Simulation summary

* Cd2AuAg in Fm-3m: DFT (LDA) formation energy -0.1 eV per atom
* layered perovskite Sr2MoO4 in I4/mmm: DFT-PBEsol density of states within about 0.2 eV of the Fermi level 0.353 states/eV per atom
* SbBN2 in R32, at 12 GPa: DFT (LDA) volume 13 Å³ per atom
* HfTi in Cmmm: PBE+rVV10L density of states within about 0.2 eV of the Fermi level 1.898 states/eV per atom
* Cu3MnRhO5 in P2/m: PBE+U magnetic moment 0.3 μB per atom
* L10 NiFe in P4/mmm, -0.5% biaxial strain in the (001) plane: PET-OMat-S (machine-learned potential) energy relative to the unstrained cell 0.382 meV/atom, mean in-plane stress, positive in tension -1.109 GPa
* In3GaTe2Se2, atomically thin sheet, in-plane uniaxial ε = +2%, ⊥ shortest lattice translation, other dimensions kept constant: PBE+D3 ionization energy 5.6 eV
* Pb2ZrTiO6 in Pmm2, at 15 GPa: PET-OMat-S (machine-learned potential) volume 13 Å³ per atom
* rock-salt TaC in Fm-3m, -2% uniaxial strain along [111]: rev-vdW-DF2 density of states within about 0.2 eV of the Fermi level 0.317 states/eV per atom, mean Fermi velocity 9.401 10⁵ m/s, energy relative to the unstrained cell 5.939 meV/atom, uniaxial stress, positive in tension -8.547 GPa
* LiBaLuTeO6 in F-43m: DFT-r2SCAN volume 12 Å³ per atom
* K2SnGeCl6 in Pm, (100) plane strained biaxially by +0.75%: DFT-PBEsol (remark: doubtful) hole mass (harmonic mean over directions) 0.697 m_e
* SnGeSe2 in Pmc21: GW (G0W0 from PBE) computed band gap 0.9 eV
* MoS2, sheet, +3% uniaxial strain along a shortest lattice vector: DFT-PBEsol energy relative to the unstrained cell 9.356 meV/atom, uniaxial stress, positive in tension 3.510 N/m
* SnSeN2S in I-4m2: DFT-PBEsol density 5.556 g/cm³, mean distance to the nearest neighbour 2.105 Å, lattice constant a 3.556 Å, lattice constant c 12.19 Å, mean distance from the Sn site to its 4 nearest neighbours 2.074 Å
* α-SnO in P4/nmm, (001) plane strained biaxially by -1%: DFT (LDA) (remark: without LO-TO splitting) highest zone-center phonon 490 cm⁻¹
* CsSbF6 in R-3: DFT-PBE lowest optical phonon at the zone centre (negative if imaginary) 31.27 cm⁻¹
* AuO2 in Fm-3m: MACE-MPA-0 (machine-learned potential) lowest optical phonon at the zone centre (negative if imaginary) 311.1 cm⁻¹
* NaLi3S2 in Fd-3m: PW91 (remark: doubtful: it includes the strain energy of another functional's geometry) formation energy -1.2 eV per atom
* InGa2PAs2 in P3m1: PET-OMAD-S (machine-learned potential) elastic constant C44 29.03 GPa, Poisson's ratio (Hill average) 0.280, Vickers hardness (empirical estimate) 4.888 GPa, longitudinal speed of sound in a polycrystal 4.559 km/s, transverse speed of sound in a polycrystal 2.520 km/s, elastic Debye temperature 291.4 K
* ZnHg3SeTe3 in P4/mmm: DFT-PBE (remark: doubtful) density of states within about 0.2 eV of the Fermi level 0.482 states/eV per atom
* GeSnO4 in P63: DFT-PBEsol electron effective mass 0.44 electron masses
* HfTiO4 in P-4m2: GW (G0W0 from LDA) computed smallest direct gap 3.973 eV
* LaRhO3 in R-3c: DFT-r2SCAN volume 12 Å³ per atom; vs expt.: LaRhO3 (Pnma): volume 12.43 Å³/atom (294 K, diffraction)
* Mg5S3Se2 in R3m: DFT-PBEsol volume 24 Å³ per atom